DFT results

GaMo4S8 (#216)
functional: PBE+U
computed band gap: 0.00 eV

half-Heusler DyNiSb, geometry: r2SCAN
functional: TASK
remark: 4f levels left out
computed band gap: 0.52 eV
lab value: band gap = 0.13 eV (quoted experiment)

β-Ga2Se3 (Cc), on the r2SCAN structure
functional: DD-RSH-CAM with spin-orbit coupling
computed band gap: 2.46 eV
lab value: band gap = 1.98 eV (β, 300 K, electrical)

marcasite-type chromium diantimonide
functional: PBE0
computed band gap: 0.00 eV
lab value: band gap = 0.14 eV (marcasite/loellingite type, 200 to 260 K, thermal gap, from slope Eg/2kT, resistivity vs temperature)

spinel cadmium selenochromite, geometry: r2SCAN
functional: HISS
computed band gap: 1.56 eV
lab value: band gap = 1.16 eV (20 K)

Ruddlesden-Popper Ba3Zr2S7 (#136), geometry optimized at the r²SCAN+rVV10 level
functional: DD-r2SCANH with spin-orbit coupling
computed band gap: 1.88 eV
lab value: band gap = 1.28 eV (single crystal, 295 K, photoluminescence peak)

Zn2PN3 (Cmc21), on the r2SCAN structure
functional: G₀W₀@PBE
computed band gap: 4.21 eV
lab value: band gap = 3.8 eV (powder, 295 K, diffuse reflectance)

omeiite (OsAs2) (#58), geometry: r2SCAN
functional: PBEsol-1/2
computed band gap: 0.71 eV
lab value: optical gap = 0.9 eV (at 300 K, by optical reflection, on a polycrystal)